{"formula": "TiV5Sb2", "sg": "#115", "xc": "HSEsol", "mean atomic volume [A^3/atom]": 15}
{"formula": "WPd4", "sg": "#166", "xc": "PET-OMat-S (machine-learned potential)", "remark": "without LO-TO splitting", "highest phonon wavenumber at q = 0 (without LO–TO splitting) [cm^-1]": 206}
{"formula": "Sc3NiCu2", "sg": "Cmmm", "xc": "PBEsol", "min. optical phonon freq. at Γ (imag. as negative) [cm^-1]": 47.15}
{"formula": "Cs2GeF4Br2", "sg": "#139", "xc": "PBEsol", "bulk modulus B [GPa]": 13}
{"formula": "MgPbBr4", "sg": "#10", "xc": "OFR2", "calculated bandgap [eV]": 3.1}
{"formula": "Mg2Er", "sg": "#227", "xc": "SevenNet-l3i5 (machine-learned potential)", "mean atomic volume [A^3/atom]": 25, "experimental value": "Mg2Er (P63/mmc): volume = 25.20 Å³/atom (diffraction)"}
{"formula": "Na2PtI6", "sg": "#148", "case": "uniaxially strained by -1.5% along [11-20]", "xc": "rVV10", "mean atomic volume [A^3/atom]": 35}
{"formula": "KInO2", "sg": "#164", "xc": "PBEsol", "calculated direct band gap [eV]": 2.321}